With HSE06@PBE, we obtain for the (11-20) surface of MgCdS2 (space group R-3m) (11.4 Å film) an EA of 4.0 eV.
Calculations on γ-TeO2 (space group P212121) with HSE06@PBE yield a calculated E<sub>g</sub> of 4.1 eV. Measurements on TeO2 (α, P41212) find an optical gap of 3.75 eV.
Calculations on the (101) Ni<sub>2</sub>TlS<sub>2</sub> surface (space group I4/mmm, no. 139) (7.1 Å film) with r²SCAN (remark: doubtful: it includes the strain energy of another functional's geometry) yield a γ<sub>surf</sub> of 0.4 J m⁻².
With HSE06@PBE, we obtain for the (11-20) InGaPAs surface (space group R3m, no. 160) (4.1 Å film) a valence band maximum below the vacuum level of 5.7 eV.
Calculations on CoNi<sub>2</sub>Cl<sub>5</sub>Br (space group Cm, no. 8) with r2SCAN0 (remark: doubtful: it includes the strain energy of another functional's geometry) yield a ΔH<sub>mix</sub> relative to Ni<sub>3</sub>Cl<sub>5</sub>Br (Cm) and Co<sub>3</sub>Cl<sub>5</sub>Br (Cm) of 2.461 meV atom⁻¹.
Calculations on a sheet of HfTe<sub>2</sub> (space group P-3m1, no. 164) (3 layers) with rev-vdW-DF2 yield an electronic density of states near the Fermi level (within about 0.2 eV) of 0.185 states/eV per atom.
With r²SCAN, we obtain for CdZnPF (space group P-6m2) an electronic density of states near the Fermi level (within about 0.2 eV) of 0.046 states/eV per atom.
Calculations on PtPdSi<sub>2</sub> (space group Pmn2<sub>1</sub>, no. 31) with PBE yield an electronic density of states near the Fermi level (within about 0.2 eV) of 0.225 states/eV per atom.
With LDA, we obtain for the (11-20) surface of CdZn2Se3 (space group P3m1) (8.1 Å film) a calculated E<sub>g</sub> of 1.6 eV.
Calculations on the (001) MoSi2-type Hf<sub>2</sub>Cu surface (space group I4/mmm, no. 139) (5.5 Å film) with r²SCAN yield an electronic density of states near the Fermi level (within about 0.2 eV) of 2.087 states/eV per atom.
Calculations on the (001) KNaTe surface (space group Pnma, no. 62) (18.5 Å film) with r²SCAN yield a calculated lowest direct band-gap energy E<sub>dir</sub> of 2.409 eV.
Calculations on a sheet of SnGeSe<sub>2</sub> (space group P2<sub>1</sub>/m, no. 11) (1 layer) with HSE06@PBE yield a calculated E<sub>g</sub> of 1.2 eV.
Calculations on substitutional As on the S site (AsS) (next to 3 Nb) in NbWS<sub>2</sub>Se<sub>2</sub> (space group P3m1, no. 156) (1 in 8) with PBE+D3(BJ) yield a lattice parameter a of 3.285 angstrom, a cell parameter along the c axis of 12.37 angstrom, a mean dopant-site bond length (CN = 3) of 2.575 angstrom and a ΔV<sub>atom</sub>/V<sub>atom</sub> of 0.317 %.
With TPSS, we obtain for a neutral vacancy on the Na sublattice (VNa) in Na<sub>2</sub>MgSn (space group P6<sub>3</sub>/mmc, no. 194) (under +1.5% of biaxial strain in the (0001) plane, 32-atom cell, from the pure elements) (remark: doubtful: it includes the strain energy of another functional's geometry) a formation energy E<sub>f</sub> of 0.8 eV.
Calculations on a neutral vacancy on the W sublattice (VW) (site 2 of 3) in TaW<sub>3</sub>GeSi<sub>7</sub> (space group Cm, no. 8) (36-atom cell, from the pure elements) with LDA (remark: doubtful: it includes the strain energy of another functional's geometry) yield a formation energy E<sub>f</sub> of 3.5 eV.
Calculations on substitutional As on the C site (AsC) (next to 4 Ta) in TaSiC<sub>2</sub> (space group P3m1, no. 156) (1 in 16) with LDA (remark: doubtful: it includes the strain energy of another functional's geometry) yield an energy of substitution of 1.3 eV.
Calculations on a (10-10)-oriented surface of lonsdaleite (C) (4.4 Å film, hydrogen-capped) with PBE0@PBE yield a valence band maximum below the vacuum level of 4.6 eV.
Calculations on Sn (space group I4/mmm, no. 139) with PBEsol yield a cell volume per atom of 39 A^3/atom. In the lab, Sn (I41/amd) shows a volume of 27.06 Å³/atom (298 K, diffraction).
With HSEsol, we obtain for AlInSc2O6 (space group R3) (remark: doubtful: it includes the strain energy of another functional's geometry) a ΔH<sub>mix</sub> relative to InScO<sub>3</sub> (R32) and AlScO<sub>3</sub> (R32) of -7.146 meV atom⁻¹.
With LDA, we obtain for the (100) β-tin-type InSb surface (14.5 Å film) an electronic density of states near the Fermi level (within about 0.2 eV) of 0.470 states/eV per atom.
With PBE0@PBE, we obtain for a neutral Te vacancy (next to 1 Bi and 2 Sb) in a sheet of Bi2InSbTe6 (20-atom cell) (remark: doubtful) an EA of 4.0 eV.
Calculations on a neutral vacancy on the Si sublattice (VSi) (site 1 of 4) in SnGeSi<sub>14</sub> (space group P-4m2, no. 115) (32-atom cell) with LAK (remark: doubtful: the moment doesn't fit the electron count, so bands are partly filled on this k-mesh) yield a calculated ε(lowest unoccupied) − ε(highest occupied) of 0.000 eV.
With PET-OMat-S (machine-learned potential), we obtain for Pb<sub>3</sub>Se<sub>2</sub>Te (space group I4/mmm, no. 139) a ΔE<sub>f</sub> of -0.5 eV/atom.
Calculations on the (100) Li<sub>2</sub>Sr<sub>2</sub>CTe surface (space group Pmn2<sub>1</sub>, no. 31) (8.2 Å film) with LDA yield a calculated E<sub>g</sub> of 0.3 eV.